{"compound": "InSc2N3", "space_group": "Pmmm", "method": "HISS", "calculated widest gap near the Fermi level [eV]": 2.281, "calculated gap between filled and empty levels [eV]": 2.281}
{"compound": "TiZnN2", "space_group": "I-42d", "method": "AM05", "calculated widest gap near the Fermi level [eV]": 1.710, "calculated gap between filled and empty levels [eV]": 1.710}
{"compound": "Pb5S2Se3", "space_group": "C2/m", "system": "aluminum incorporated on the lead sublattice (next to 6 Se), sublattice concentration 1/15", "method": "optB88-vdW", "calculated widest gap near the Fermi level [eV]": 0.591, "calculated gap between filled and empty levels [eV]": 0.000}
{"compound": "4H-Ge", "system": "tellurium at a substitutional site (site 2 of 2), sublattice concentration 1/72", "method": "HSE06", "calculated widest gap near the Fermi level [eV]": 0.361}
{"compound": "Y2SSe2", "space_group": "Cmcm", "system": "neutral interstitial helium, 30-atom simulation cell", "method": "HSE06", "calculated widest gap near the Fermi level [eV]": 1.415, "calculated gap between filled and empty levels [eV]": 1.415}
{"compound": "SiSbSe3", "system": "neutral antimony vacancy in a sheet, 30-atom simulation cell", "method": "LDA", "calculated widest gap near the Fermi level [eV]": 1.182, "calculated gap between filled and empty levels [eV]": 0.000}
{"compound": "AlBNP", "space_group": "P3m1", "method": "DSH", "calculated widest gap near the Fermi level [eV]": 2.259, "calculated gap between filled and empty levels [eV]": 2.259}
{"compound": "Al5Ga2GeSb8", "space_group": "P1", "system": "close dopant pair", "method": "HSE06", "calculated widest gap near the Fermi level [eV]": 0.513, "calculated gap between filled and empty levels [eV]": 0.000}
{"compound": "AlFeLa2O6", "space_group": "R-3", "system": "neutral oxygen vacancy, 40-atom simulation cell", "method": "DD-r2SCANH", "remark": "not the ground state", "calculated widest gap near the Fermi level [eV]": 1.441, "net spin moment of the cell [μB]": 18, "largest spin moment on one atom [μB]": 4.146}
{"compound": "Cd3Mg2Se3Te2", "space_group": "Cm", "system": "neutral tellurium vacancy (next to 1 Cd and 3 Mg), 30-atom simulation cell", "method": "HSE06", "calculated widest gap near the Fermi level [eV]": 0.937, "calculated gap between filled and empty levels [eV]": 0.937}
{"compound": "SnPb3Te4", "space_group": "R-3m", "system": "antimony incorporated on the tellurium sublattice (next to 3 Pb and 3 Sn), sublattice concentration 1/16", "method": "HSE06", "remark": "doubtful: the cells may differ in a second way, such as a distortion that only some of them made, so their differences needn't come from the stated change", "calculated widest gap near the Fermi level [eV]": 0.678, "calculated gap between filled and empty levels [eV]": 0.000}
{"compound": "Hf2Sn2S5Se3", "space_group": "Pm", "system": "Te substituting for S (site 3 of 5), 20% Te", "method": "revPBE0", "calculated widest gap near the Fermi level [eV]": 0.924, "calculated gap between filled and empty levels [eV]": 0.924}
{"compound": "Sn2Sr3O7", "space_group": "Cmcm", "method": "HISS", "calculated widest gap near the Fermi level [eV]": 5.096, "calculated gap between filled and empty levels [eV]": 5.096}
{"compound": "ZnHg4Cd3Te8", "space_group": "Pm", "system": "neutral cadmium vacancy (site 3 of 3), 32-atom simulation cell", "method": "r2SCAN+D4", "calculated widest gap near the Fermi level [eV]": 0.411, "calculated gap between filled and empty levels [eV]": 0.000}
{"compound": "wurtzite-stannite CdCu2GeS4", "system": "gold incorporated on the cadmium sublattice, sublattice concentration 1/4", "method": "HSE06", "calculated widest gap near the Fermi level [eV]": 1.572, "calculated gap between filled and empty levels [eV]": 0.000, "experiment": "undoped CdCu2GeS4 (orthorhombic wurtzite-like, Pmn21): band gap 2.05 eV (quoted from earlier experiment)"}
{"compound": "alpha-Cu3V2O8", "space_group": "P-1", "system": "Sn substituting for V, 1 in 4", "method": "HSE06", "remark": "doubtful", "calculated widest gap near the Fermi level [eV]": 1.361, "experiment": "undoped Cu3V2O8 (P-1): band gap 2.18 eV (powder, diffuse reflectance)"}
{"compound": "RuCd2C6N6", "space_group": "P-31m", "system": "As substituting for N, 16.7% As", "method": "HSE06", "calculated widest gap near the Fermi level [eV]": 3.647, "calculated gap between filled and empty levels [eV]": 3.647}
{"compound": "Pb3MgSe2Te2", "space_group": "R3m", "system": "neutral tellurium on the lead site (site 2 of 3), 32-atom simulation cell", "method": "OFR2", "calculated widest gap near the Fermi level [eV]": 0.397, "calculated gap between filled and empty levels [eV]": 0.397}
{"compound": "FeLa2LiO6", "space_group": "R-3", "system": "titanium incorporated on the lanthanum sublattice, sublattice concentration 1/8", "method": "GW (G₀W₀@HSE06)", "remark": "not the ground state; doubtful", "calculated widest gap near the Fermi level [eV]": 2.253, "calculated gap between filled and empty levels [eV]": 2.253}
{"compound": "BeCdSe2", "space_group": "I-42d", "system": "B substituting for Be, 1 in 8", "method": "HSE06", "calculated widest gap near the Fermi level [eV]": 2.469, "calculated gap between filled and empty levels [eV]": 0.000}
{"compound": "Mo3S5Se", "space_group": "P3m1", "system": "neutral Se-on-S antisite (site 1 of 5), 36-atom cell", "method": "HSE06", "calculated widest gap near the Fermi level [eV]": 1.207, "calculated gap between filled and empty levels [eV]": 1.207}
{"compound": "MgCa2PAs", "space_group": "Cmc21", "system": "neutral arsenic on the phosphorus site, 30-atom simulation cell", "method": "HSE06", "calculated widest gap near the Fermi level [eV]": 2.052, "calculated gap between filled and empty levels [eV]": 2.052}
{"compound": "MnFr3O4", "space_group": "Imm2", "method": "PBE0-1/3", "remark": "doubtful: the step to a band edge, which was taken from another method's bands, may not hold here", "calculated widest gap near the Fermi level [eV]": 4.951, "calculated gap between filled and empty levels [eV]": 4.951}
{"compound": "FeNaSe2O8", "space_group": "C2/m", "system": "chlorine incorporated on the oxygen sublattice (site 3 of 3), sublattice concentration 1/24", "method": "HLE16", "calculated widest gap near the Fermi level [eV]": 1.141, "calculated gap between filled and empty levels [eV]": 0.023}
{"compound": "WMo3Se6Te2", "space_group": "Pm", "method": "LDA", "calculated widest gap near the Fermi level [eV]": 0.799, "calculated gap between filled and empty levels [eV]": 0.799}
{"compound": "Lu2Ge2O7", "space_group": "C2/m", "system": "neutral O vacancy (site 2 of 3), 33-atom cell", "method": "r2SCAN-L", "calculated widest gap near the Fermi level [eV]": 3.264, "calculated gap between filled and empty levels [eV]": 3.264}
{"compound": "Zn6HgS5Se2", "space_group": "Cm", "system": "nitrogen incorporated on the sulfur sublattice (site 1 of 5), sublattice concentration 1/15", "method": "r2SCAN+D4", "calculated widest gap near the Fermi level [eV]": 1.081, "calculated gap between filled and empty levels [eV]": 0.000}
{"compound": "InHgCuTe3", "space_group": "Cm", "system": "neutral native copper interstitial, 36-atom simulation cell", "method": "HSE06", "calculated widest gap near the Fermi level [eV]": 0.339, "calculated gap between filled and empty levels [eV]": 0.000}
{"compound": "Ga4AlP3As2", "space_group": "Cm", "method": "r2SCAN+SOC", "calculated widest gap near the Fermi level [eV]": 1.727, "calculated gap between filled and empty levels [eV]": 1.727}
{"compound": "rhombohedral perovskite GaLaO3", "system": "silver incorporated on the gallium sublattice, sublattice concentration 1/8", "method": "DD-RSH-CAM", "remark": "doubtful", "calculated widest gap near the Fermi level [eV]": 3.658, "experiment": "undoped GaLaO3 (orthorhombic perovskite, Pnma): band gap 4.4 eV"}
{"compound": "Cu2YLaO4", "space_group": "P-3m1", "system": "sulfur incorporated on the oxygen sublattice (site 2 of 2), sublattice concentration 1/16", "method": "DD-r2SCANH", "calculated widest gap near the Fermi level [eV]": 4.280, "calculated gap between filled and empty levels [eV]": 4.280}
{"compound": "Al2ZnO4 spinel", "method": "M06-SX", "calculated widest gap near the Fermi level [eV]": 6.494, "calculated gap between filled and empty levels [eV]": 6.494}